Computed values

Crystal & Space group & System & Theory & Remark & Result & measured \\
\hline
Ga3TeSeS & - & ultrathin sheet & DFT-r2SCAN & - & formation energy from the elements -0.60 eV per atom & - \\
cubic spinel V2MgO4 & - & - & DFT-PBE & not the ground state & mean density of states in a window of roughly ±0.4 eV centred on EF 0.578 states/eV per atom; spin polarisation in the vicinity of the Fermi level 91.81 %; highest spin magnetic moment among all atomic sites 1.806 μB & ordered moment 0.47 μB (for V, the component along c, at a low temperature, by neutron diffraction, on a single crystal) \\
14H-silicon carbide & - & - & DFT-r2SCAN & - & calculated energy gap 2.18 eV & SiC (21R): band gap 2.85 eV (4 K, indirect, exciton energy gap (exciton binding energy not added)) \\
rhombohedral Bi2AlIn & R-3m & uniaxially strained by -1.5% along [0001] & DFT-PBE & - & volume per atom 29.2 Å³/atom & - \\
ZrSSe & P-3m1 & - & PBE+D3(BJ) & doubtful: the gap is so narrow that the bands may be crossed or inverted & calculated energy gap 0.06 eV & band gap 1.46 eV (single crystal, n-type, approximate) \\
cubic LuTe (lutetium monotelluride) & F-43m & - & PBE+D3(BJ) & - & calculated energy gap 0.00 eV & - \\
Si4CGe3 & Pm & +2.4% uniaxial strain along [001] & PET-MAD-S 1.6 (machine-learned potential) & - & volume per atom 18.7 Å³/atom & - \\
hexagonal Ba (barium) & P63/mmc & - & CHGNet 0.3.0 (machine-learned potential) & - & volume per atom 64.0 Å³/atom & Ba (Im-3m): volume 62.50 Å³/atom (5 K, diffraction) \\
Sr10Ge3Si3 & F222 & +3% biaxial strain in the (100) plane & DFT-PBEsol & doubtful & mean density of states in a window of roughly ±0.4 eV centred on EF 0.475 states/eV per atom & - \\
hexagonal AlIrTh & P-62m & in the unit cell of ThIrGa & DFT-r2SCAN & - & mean nearest-neighbor separation 2.795 angstrom; avg. NN distance at the Al site (12 neighbors) 3.044 angstrom & - \\
tetragonal CuRuTi2 & P4mm & - & DFT-PBEsol & - & mean density of states in a window of roughly ±0.2 eV centred on EF 0.922 states/eV per atom; Fermi velocity averaged over the Fermi surface 2.766 10⁵ m/s; direction-averaged ωp 4.083 eV; intraband plasma frequency ωp (E ∥ ab) 3.912 eV; c-axis Drude plasma frequency 4.406 eV; orientation-averaged ρλ product 9.797 10⁻¹⁶ Ω m² & - \\
Ca2HfZrO6 & Fm-3m & - & DFT-PBE & without LO-TO splitting & highest optical phonon frequency at Γ 873 cm-1 & - \\
monoclinic Zn2FeMg2O5 & C2/m & - & PBE+U & - & formation energy from the elements -2.18 eV per atom & - \\
trigonal Cu2Ir & P-3m1 & biaxial ε∥ = -1.5%, (0001) plane & DFT-PBE & - & εzz (z normal to the (0001) plane) 1.122 % & - \\
hexagonal WTiHfC & P-6m2 & - & MACE-MPA-0 (machine-learned potential) & without LO-TO splitting & highest optical phonon frequency at Γ 481 cm-1 & - \\
monoclinic PtTaS4 & P2/m & - & DFT (LDA) & - & formation energy from the elements -0.81 eV per atom & - \\